Within LDA, an ordered Ta0.5Nb0.5N(11-20) slab [P-6m2, No. 187] (4.4 Å film) is found to have an electronic DOS in a window of about ±0.2 eV centered on the Fermi energy of 0.900 states/eV per atom. Within HSE06@PBE, ordered InSe0.5S0.5 [Cm, No. 8] is found to have a calculated width of the largest electronic gap close to EF of 1.079 eV and a calculated electronic gap between occupied and empty levels of 1.079 eV. LiBi [P4/mmm] was studied in PBEsol, where its V/N equals 23.1 Å3/atom. Within r²SCAN+D4, the (110) face of sodium bisulfide (NaHS) [P2_1/m, No. 11] (8.7 Å film) (remark: doubtful: it includes the strain energy of another functional's geometry) is found to have an E_surf of 0.22 J/m². Within r²SCAN+D3(BJ)-ATM, ferroelectric lithium metatantalate is found to have a V/N of 10.4 Å3/atom. When it is measured, the volume is 10.57 Å³/atom (293 K, diffraction). Bi_Se (site 1 of 3) in ordered Hf0.5Zr0.5S0.5Se1.5 [P3m1, No. 156] (1 in 12) was studied in HSE06 (remark: doubtful: the moment doesn't fit the electron count, so bands are partly filled on this k-mesh), where its calculated electronic gap between occupied and empty levels equals 0.000 eV, its total spin moment ms of the cell equals 0.500 μB and its maximum site-projected spin moment equals 0.072 μB. Si_P (next to 4 Al) in Al5InP2As4 [Pmm2, No. 25] (1 in 4) was studied in PBEsol, where its length of lattice vector a equals 4.002 Å, its b lattice parameter equals 4.042 Å, its c-axis length equals 17.12 Å, its average distance from the dopant site to its 4 nearest neighbors equals 2.436 Å and its change in cell volume per atom equals 1.098 %. The (110) surface of K2RbCl3 [I4/mmm] (6.3 Å film) was studied in HSE06@PBE, where its calculated bandgap energy equals 6.10 eV. Within BLYP, P_Ge (site 1 of 5) in ordered Sn0.5Ge0.5 [Cm, No. 8] (1 in 15) (remark: doubtful: it includes the strain energy of another functional's geometry) is found to have a substitution energy E_sub of 0.38 eV. Within PBE, the (11-20) face of melonite (nickel ditelluride) (7.7 Å film) is found to have a vacuum work function of 4.64 eV. Experimentally, NiTe2 (P-3m1) has a work function of 4.5 eV (single crystal, (0001) face, 300 K, low-energy cutoff in two-photon photoemission). Within PBEsol, ordered Al0.5In0.5GaS3 [R3, No. 146] is found to have a longitudinal sound speed in the polycrystalline material of 5.797 km s⁻¹, a transverse elastic wave velocity in the polycrystal of 2.878 km s⁻¹ and a ΘD (elastic) of 361.7 K. a 2H-zinc(II) sulfide(10-10) slab (9.8 Å film) was studied in HSE06@PBE, where its calculated minimum direct energy gap equals 3.464 eV. In experiments on bulk ZnS (2H, P63mc), the band gap is 3.91 eV (2 K, gap at Gamma). NbSeSBr2 [Cm, No. 8] was studied in PBE (remark: doubtful: it includes the strain energy of another functional's geometry), where its mixing enthalpy with respect to C2/m NbSe2Br2 and C2/m NbS2Br2 equals 7.861 meV per atom. Within rev-vdW-DF2, an ordered Hf0.5Zr0.5N(001) slab [I4_1/amd, No. 141] (4.6 Å film) is found to have a vacuum work function of 3.06 eV. Zr_In in cadmium indium oxide (CdIn2O4) [I4_1/amd, No. 141] (1 in 8) was studied in MS2 (remark: doubtful: it includes the strain energy of another functional's geometry), where its substitution energy E_sub equals -4.32 eV. P_S (site 1 of 2) in tungsten sulfide selenide (WSeS) [C2/m, No. 12] (1 in 8) was studied in RPBE (remark: doubtful: it includes the strain energy of another functional's geometry), where its substitution energy E_sub equals 1.65 eV. Within SevenNet-l3i5 (machine-learned potential), the (100) surface of Ca6AuMg [C2/m] (17.7 Å film) is found to have an E_surf of 0.23 J/m². S_As in B2NAs [P-4m2, No. 115] (1 in 8) was studied in PBE, where its substitution energy E_sub equals -0.10 eV. Within PBEsol, ditantalum boride (Ta2B) [Pbcn, No. 60] is found to have an electronic DOS in a window of about ±0.4 eV centered on the Fermi energy of 0.658 states/eV per atom. The (11-20) surface of Zn5S3Se2 [R3m] (7.9 Å film) was studied in PBE, where its ⟨dNN⟩ equals 2.327 Å, its film thickness (nucleus to nucleus) equals 6.451 Å and its separation of the closest pair of atoms equals 2.272 Å. Sn_Ti (site 2 of 2) in ordered Hf0.25Ti0.75N [R-3m, No. 166] (1 in 12) was studied in PBE, where its electronic DOS in a window of about ±0.4 eV centered on the Fermi energy equals 0.426 states/eV per atom. Within r2SCAN, the (100) surface of LaNi2SnSi [I4mm] (6.4 Å film) is found to have a vacuum work function of 3.59 eV. The (0001) surface of β-Ge3N4 [P63/m] (4.7 Å film) was studied in PBE, where its calculated minimum direct energy gap equals 0.330 eV. Within r2SCAN, an ordered Cd0.5Hg0.5S0.5Se0.5(11-20) slab [R3m, No. 160] (4.3 Å film) is found to have an E_surf of 0.25 J/m².